β-Si₃N₄, initial symmetry P63/m by vdW-DF → incompressibility 221 GPa [experiment: bulk modulus = 270 GPa (equation of state)]
AlGa₂N₃ (P3m1) by DFT-LDA (remark: without LO-TO splitting) → highest Γ-point phonon frequency 763 cm⁻¹
MnPS₃, sheet, +1.5% in-plane biaxial strain by DFT (PBE) → maximum local spin moment 4.229 μ_B, energy difference ΔE with respect to the unstrained lattice 3.000 meV/atom, average in-plane stress σ2D (+ tensile, − compressive) 1.165 N/m
AlBiO₃ (I4/mcm) by SCAN → directionally averaged hole effective mass (harmonic mean) 1.538 m_0
NiBrI (R3m) by DFT-LDA → total magnetic moment per atom 0.00 Bohr magnetons per atom
Al2TiO5 (Cmc21), +1% uniaxial strain along [010] by DFT (PBEsol) → lattice parameter a 3.618 Å, b-axis length 9.545 Å, unit-cell parameter c 9.526 Å, crystallographic density Dx 3.671 g/cm³, mean nearest-neighbour distance 1.856 Å, smallest first-neighbour distance of titanium 1.824 Å [experiment: unstrained Al2TiO5 (Cmcm): density = 3.68 g/cm³]
ReSSe (P3̄m1) by optB88-vdW → electronic density of states near the Fermi level (within about 0.2 eV) 0.851 states/eV per atom, polycrystalline shear modulus in the Voigt-Reuss-Hill approximation 20.22 GPa, VRH Young's modulus 52.87 GPa, elastic tensor component C11 85.30 GPa, elastic tensor component C12 35.84 GPa, elastic tensor component C13 27.57 GPa
Sn₃Si₃C₂ (P3m1), in the unit cell of Ge₃Si₃C₂ by DFT-LDA → electronic density of states near the Fermi level (within about 0.2 eV) 0.297 states/eV per atom
Fe4Co3Ni (Cmmm), +1.5% shear strain between [100] and [010] by DFT (PBEsol) → electronic density of states near the Fermi level (within about 0.2 eV) 1.019 states/eV per atom, spin polarization near the Fermi level -72.28 %, maximum local spin moment 2.684 μ_B, energy difference ΔE with respect to the unstrained lattice 0.994 meV/atom, σ_shear 1.943 GPa
Al₉Ta₂Ti (Fmmm) by PET-OMat-S (machine-learned potential) → formation enthalpy -0.35 eV atom⁻¹
AlGaIn₂Sb₄ (Pmm2) by HSE06@PBE → calculated minimum direct band gap 0.720 eV
GeSiCSn (Cm), -0.75% (100) biaxial strain by DFT (PBE) → electronic density of states near the Fermi level (within about 0.2 eV) 0.314 states/eV per atom, energy difference ΔE with respect to the unstrained lattice 0.988 meV/atom, average in-plane normal stress (+ tensile, − compressive) -0.982 GPa